In the lab, InKP2S7 (C2) at ambient pressure shows a volume of 24.74 Å³/atom (diffraction).
Q: What does PET-OMat-S (machine-learned potential) give for InKP₂S₇ (#5) (at 2 GPa)?
A: The average volume per atom is 24.2 Å³ per atom.

Q: What does LDA give for WVS₂Se₂ (#164) (remark: doubtful)?
A: The E_f is -0.85 eV per atom.

Task: estimate the revTPSS result for Al5N2P2As (I-4m2).
Answer: density of states N(E) averaged over approximately EF ± 0.2 eV 0.065 states/eV per atom

Task: estimate the BEEF-vdW result for Ir₃CoGe₂ (#187).
Answer: average volume per atom 14.1 Å³ per atom

Task: estimate the PET-OMat-S+D3(BJ) (machine-learned potential) result for B₂GaAl₂N₅ (#119) (remark: without LO-TO splitting).
Answer: ω_max(Γ) 1027 cm^-1

In experiments on FeNi3 (Pm-3m), the saturation moment per atom is 1.22 μB (single crystal, 300 K, atomically ordered, volume magnetization).
Q: What does r2SCAN-L give for L12 FeNi₃?
A: The magnetization M is 1.25 μ_B/atom.

Q: What does GGA-PBEsol give for Mg₃Fe₂Ce (#191) (remark: doubtful)?
A: The E_f is 0.36 eV per atom.

Q: What does HSE06 give for PbCsIBr₂ (#36)?
A: The computed smallest valence-to-conduction band gap at the same k-point is 3.666 eV.

Q: What does r²SCAN give for ZnPtFeTi (#216) (remark: doubtful: it includes the strain energy of another functional's geometry)?
A: The E_f is -0.42 eV per atom.

Task: estimate the HSE06 result for NbRh2 (Fd-3m) (remark: without LO-TO splitting).
Answer: ω_max(Γ) 347 cm^-1

Q: What does r²SCAN give for RhSrF₆ (#166)?
A: The magnetization M is 0.12 μ_B/atom.

Task: estimate the TASK result for Ir₂SrO₆ (#162) (+2.25% uniaxial strain along [0001]).
Answer: density of states N(E) averaged over approximately EF ± 0.2 eV 0.509 states/eV per atom, degree of spin polarisation around EF 50.45 % and max. atomic spin moment ms 0.598 Bohr magnetons